Calculated properties

Al4 Co2 Rh1 Ru1 (I4/mmm, tetragonal), +1.5% isotropic strain within the (001) plane; PBEsol; volume 12.5 Å³ per atom
Sn1 Ta5 (Cmmm, orthorhombic); PBEsol; volume 18.1 Å³ per atom
Sc4Ag2CuAl (R-3m); PBEsol; volume 18.6 Å³ per atom
CsIF<sub>6</sub> (cesium hexafluoroiodate(V)) (R-3m, rhombohedral); HSE06; volume 21.6 Å³ per atom
wurtzite-stannite MgCu<sub>2</sub>SiS<sub>4</sub>; MACE-MPA-0+D3(BJ) (machine-learned potential); volume 18.4 Å³ per atom; vs measured: volume = 18.83 Å³/atom (293 K, diffraction)
Zn<sub>2</sub>As<sub>2</sub>O<sub>7</sub> (zinc pyroarsenate) (P-1, triclinic); MACE-MPA-0 (machine-learned potential); volume 12.6 Å³ per atom; vs measured: Zn2As2O7 (C2/c): volume = 12.13 Å³/atom (240 K, diffraction)
La4IrSeS2 (P2/m), +2.4% uniaxial strain along [001]; r²SCAN; volume 27.3 Å³ per atom
As1 I4 O12 Rb1 (C2, monoclinic); HSE06; volume 17.9 Å³ per atom